* ordered Mg₀.₇₅Cd₀.₁₂₅Zn₀.₁₂₅Se (space group Cmmm, no. 65): r2SCAN meta-GGA (remark: doubtful: it includes the strain energy of another functional's geometry) heat of formation -1.23 eV atom⁻¹
* ordered PdSi₀.₂₅Ge₀.₇₅ (space group P2₁/m, no. 11): GGA-PBEsol average DOS within approximately ±0.4 eV of the Fermi level 0.276 states/eV per atom
* ordered In₀.₅Ga₀.₅P (space group Pmn2₁, no. 31): r2SCAN meta-GGA (remark: without LO-TO splitting) highest-frequency Γ mode without LO–TO splitting 369 cm-1; vs observed: In0.5Ga0.5P (alloy, F-43m): highest zone-centre phonon = 372 cm⁻¹ (infrared transmission)
* ordered InP₀.₂As₀.₄Sb₀.₄ (space group R3m, no. 160), +2% (0001) biaxial strain: GGA-PBE volume per atom 32.5 A^3/atom